Calculated properties

LaRhP (lanthanum rhodium phosphide) (I41md, No. 109) | r2SCAN+SOC | enthalpy of formation -1.4 eV per atom
Co4In3Ge (cobalt indium germanide) (Pmmm, No. 47) | DFT-PBEsol | enthalpy of formation 0.0 eV per atom
Mg6ZnO7 (R-3m), at 8 GPa | rigid-ion Morse (force field) | V/N 9 Å³/atom
Ca2In2S5 (calcium indium sulfide) (P-3m1, No. 164), -1.6% biaxial strain in the (0001) plane | r2SCAN+D3(BJ) | V/N 24 Å³/atom
Pd3Cu2Ge (palladium copper germanide) (Cmmm, No. 65) | MACE-MPA-0 (machine-learned potential) | minimum optical phonon frequency ω_min at the Γ point (imaginary modes negative) 83.93 cm⁻¹
GeSi (P21, No. 4), -3% uniaxial strain along [100] | GFN1-xTB (tight binding) | V/N 21 Å³/atom
Nb-Zn compound Nb5Zn (Cmmm, No. 65) | PET-OMAD-S (machine-learned potential) | Hill shear modulus 40.28 GPa | aggregate Young's modulus Y (VRH) 110.8 GPa | max. Γ phonon freq. (computed cell) 215.7 cm⁻¹ | isotropic Poisson ratio (VRH) 0.375 | polycrystalline longitudinal elastic wave velocity v_l 4.821 km/s | aggregate shear-wave velocity V_S 2.154 km/s
SSe3Sn2 (C2/m, No. 12) | rVV10 | Sn-site bond length averaged over the 6 nearest neighbours 2.744 Å
MgPbHg2S4 (Cm) | mTASK | calculated smallest valence-to-conduction band gap at the same k-point 1.692 eV
zinc-blende InN | r2SCAN50 | calculated E_gap 3.2 eV [experimental value: band gap = 0.61 eV (zincblende, direct)]
RuNi2Si3 (ruthenium nickel silicide) (P4/mmm, No. 123), on the lattice of RuNi2Ga3 | DFT-PBEsol | near-Fermi-level density of states (DOS, window half-width ≈ 0.2 eV) 0.305 states/eV per atom
WInO4 (tungsten indium oxide) (Cmmm, No. 65), +1% biaxial strain in the (001) plane | MS-PBEl | V/N 12 Å³/atom
Ca6S3SeTe2 (C2, No. 5), on the lattice of Sr6Te2S3Se | PBE0-1/3 | calculated smallest valence-to-conduction band gap at the same k-point 4.404 eV
SrCaRu2Si2 (P4mm) | DFT-HSE06 | near-Fermi-level density of states (DOS, window half-width ≈ 0.4 eV) 0.258 states/eV per atom | max. Γ phonon freq. (computed cell) 406.4 cm⁻¹
HfTiNi6 (Cmmm) | DFT-PBEsol | enthalpy of formation -0.4 eV per atom
PtSSe3Ti (Pm, No. 6), +1.5% biaxial strain in the (100) plane | rVV10 | near-Fermi-level density of states (DOS, window half-width ≈ 0.2 eV) 0.138 states/eV per atom | energy relative to the unstrained structure 3.945 meV/atom | direction-averaged in-plane stress σ_ip (positive for tension) 1.892 GPa
Mg-Sc-Zn-Sn compound MgScZnSn (F-43m, No. 216) | PET-OMAD-S (machine-learned potential) | V/N 20 Å³/atom
RuO2 (ruthenium oxide) (P42/mnm, No. 136), +0.5% uniaxial strain along [100] | DFT-PBEsol | near-Fermi-level density of states (DOS, window half-width ≈ 0.2 eV) 0.587 states/eV per atom | ħω_p (directional average) 3.654 eV | direction-averaged ρλ 11.58 10⁻¹⁶ Ω m² | energy relative to the unstrained structure 0.069 meV/atom | axial stress under uniaxial loading (tensile positive) 0.451 GPa [experimental value: unstrained RuO2 (P42/mnm): plasma energy = 5.22 eV (Drude term of Drude-Lorentz fit, bulk)]
SrCuGe (strontium copper germanide) (P63/mmc, No. 194) | DFT-r2SCAN | near-Fermi-level density of states (DOS, window half-width ≈ 0.2 eV) 0.732 states/eV per atom | ħω_p (directional average) 4.730 eV | bare in-plane plasma frequency ω_p,ab 5.742 eV | intraband plasma energy for polarisation parallel to the c axis 1.083 eV | direction-averaged ρλ 14.51 10⁻¹⁶ Ω m² | ab-plane ρ × λ 10.14 10⁻¹⁶ Ω m²
Cu2GaBS4 (I-4), +3% uniaxial strain along [100] | DFT-PBEsol | minimum optical phonon frequency ω_min at the Γ point (imaginary modes negative) 83.23 cm⁻¹
Lu-Mg compound Lu2Mg (P63/mmc, No. 194), on the lattice of Lu2In | DFT-r2SCAN | mean NN distance 3.108 Å | Mg-site bond length averaged over the 11 nearest neighbours 3.296 Å
GaPSe4 (P-42c, No. 112) | r2SCAN+D3(BJ) | V/N 28 Å³/atom
Se3TeZn4 (Cm, No. 8) | N12 | V/N 24 Å³/atom
ScNbO4 (scandium niobium oxide) (C2/m, No. 12), +1.6% biaxial strain in the (001) plane | DFT-HSE06 | calculated smallest valence-to-conduction band gap at the same k-point 5.347 eV | energy relative to the unstrained structure 7.639 meV/atom | direction-averaged in-plane stress σ_ip (positive for tension) 5.438 GPa [experimental value: unstrained ScNbO4 (monoclinic wolframite-type, P2/c): band gap = 4.8 eV (powder, UV-vis diffuse reflectance)]
Ir-Zn-Al-Ga compound Ir6Zn3Al2Ga (Immm, No. 71) | MS-PBEl | near-Fermi-level density of states (DOS, window half-width ≈ 0.4 eV) 0.324 states/eV per atom
YAlO3 (yttrium aluminum oxide) (R-3c, No. 167), +2.4% biaxial strain in the (0001) plane | MGGAC | calculated E_gap 5.7 eV
AsB4P2Sb (Amm2, No. 38), at 2.5 GPa | DFT-HSE06 | calculated smallest valence-to-conduction band gap at the same k-point 1.400 eV
Fe3Pt6MnNi2 (C2/m) | DFT-r2SCAN (remark: not the ground state) | enthalpy of formation -0.3 eV per atom
Al2Ga2N3P (Cmm2, No. 35) | DFT-r2SCAN | V/N 13 Å³/atom
SrTiNb2O8 (strontium titanium niobium oxide) (C2/m, No. 12) | DFT-r2SCAN | enthalpy of formation -3.0 eV per atom
GeSiN2O (Cm), +1.5% biaxial strain in the (001) plane, other dimensions held | DFT-r2SCAN | mean NN distance 1.703 Å | minimum first-shell coordination distance d_min of N 1.737 Å | maximum first-shell bond length around nitrogen 1.849 Å
LiHg2AlSe4 (lithium mercury aluminum selenide) (I-4, No. 82), +1% biaxial strain in the (110) plane | PET-MAD-S 1.6+D3(BJ) (machine-learned potential) | energy relative to the unstrained structure 1.382 meV/atom | direction-averaged in-plane stress σ_ip (positive for tension) 0.825 GPa